Task: estimate the WC result for Ba3MgSe4 (Pm-3m, no. 221) (remark: doubtful: it includes the strain energy of another functional's geometry).
Answer: formation energy per atom -1.68 eV atom⁻¹

Q: What does HSE06 give for LiNbPtZn (F-43m, no. 216)?
A: The calculated smallest direct gap is 1.318 eV.

Task: estimate the rev-vdW-DF2 result for HfWSn (I4/mmm, no. 139).
Answer: formation energy per atom 0.07 eV atom⁻¹

Q: What does GGA-PBEsol give for zincblende AlN (-0.75% uniaxial strain along [111]) (remark: without LO-TO splitting)?
A: The highest Γ-point phonon frequency is 660 cm-1.
As measured, AlN (F-43m) has a highest zone-centre phonon of 646 cm⁻¹ (film, infrared spectroscopic ellipsometry).

Task: estimate the r²SCAN result for Rb2KTeH (P4/mmm, no. 123).
Answer: formation energy per atom -0.85 eV atom⁻¹

Task: estimate the GGA-PBEsol result for Ca2LaNi (P4mm, no. 99).
Answer: lowest Γ-point phonon frequency excluding acoustic modes (imaginary reported as negative) 61.62 cm-1, phonon-limited basal-plane resistivity at 300 K 40.81 micro-ohm cm, phonon-limited resistivity along the c axis at 300 K 86.67 micro-ohm cm, e-ph coupling constant 0.352 and electron mean free path at 300 K 4.757 nm

Task: estimate the GGA-PBEsol result for Au2Al2Se3S (P1, no. 1) (remark: doubtful).
Answer: orientationally averaged electronic relative permittivity ε_r,∞ 9.922 and static refractive index n(0) averaged over directions 3.150

Task: estimate the HISS result for RuGa2Al6 (P-62m, no. 189).
Answer: V/N 15.7 Å^3/atom

Q: What does GGA-PBEsol give for CdMgSSe (R3m, no. 160) (-0.75% biaxial strain in the (0001) plane)?
A: The lowest Γ-point phonon frequency excluding acoustic modes (imaginary reported as negative) is 30.07 cm-1.

Task: estimate the HSE06 result for VCuAl2 (P4/mmm, no. 123) (on the lattice of VPtAl2).
Answer: calculated band gap 0.00 eV

Q: What does LAK give for C15 NbCr2 (Fd-3m) (+1.6% uniaxial strain along [001], other dimensions held)?
A: The average DOS within approximately ±0.2 eV of the Fermi level is 0.928 states/eV per atom, the E_strained − E_unstrained is 3.145 meV/atom and the stress along the uniaxial loading direction (positive for tension) is 4.522 GPa.

Q: What does GGA-PBEsol give for MgHg3S3Te (Pmn2_1, no. 31) (remark: without LO-TO splitting)?
A: The highest Γ-point phonon frequency is 336 cm-1.